First-principles data

Co$_2$Si$_6$Zr (space group Immm) by PW91 → volume 14.6 Å³/atom
Co$_4$MgO$_8$ (space group R3m) by PBEsol → volume 9.9 Å³/atom
LaNbO$_6$Pb$_2$ (space group Pmm2), -3% uniaxial strain along [001] by MACE-MPA-0 (machine-learned potential) → volume 17.9 Å³/atom
gold monobromide (space group F$\bar{4}$3m) by PBEsol → volume 28.4 Å³/atom; vs experiment: AuBr (I41/amd): volume = 27.85 Å³/atom (diffraction)
grattarolaite (Fe$_3$O$_7$P) (space group R3m) by PBEsol (remark: not the ground state) → volume 11.8 Å³/atom; vs experiment: volume = 11.54 Å³/atom (diffraction)
S$_4$SeTeZn$_6$ (space group P3m1) by Stillinger-Weber (force field) → volume 22.0 Å³/atom
Pd$_6$ScTa (space group P4/mmm), -1.5% uniaxial strain along [110] by PBEsol → volume 15.0 Å³/atom
Sb2SSeTe (space group R3m), -0.75% biaxial strain in the (0001) plane by PBE+D3(BJ) → volume 26.7 Å³/atom
GaP (space group P-6m2) by GFN1-xTB (tight binding) → volume 19.5 Å³/atom; vs experiment: GaP (F-43m): volume = 20.24 Å³/atom (diffraction)
S$_5$Te$_3$W$_4$ (space group Pm), at 2 GPa by PBE+D3(BJ) → volume 19.2 Å³/atom
YAl2 (space group Fd-3m) by PBEsol → volume 19.8 Å³/atom
CdHgSe$_2$ (space group P3m1) by PBEsol → volume 28.7 Å³/atom
InMo$_4$Se$_8$ (space group F$\bar{4}$3m), +1.5% uniaxial strain along [110] by PET-OMat-S (machine-learned potential) → volume 21.9 Å³/atom
rutile SnO2 (space group P42/mnm), +3.6% biaxial strain in the (001) plane by PBEsol → volume 12.8 Å³/atom; vs experiment: unstrained SnO2 (P42/mnm): volume = 11.91 Å³/atom (diffraction)
Ta4WMoC6 (space group P3m1) by PET-OMAD-S (machine-learned potential) → volume 10.7 Å³/atom
inverse Heusler AlCoMn$_2$, +2.4% biaxial strain in the (001) plane by r2SCAN (remark: doubtful) → volume 13.2 Å³/atom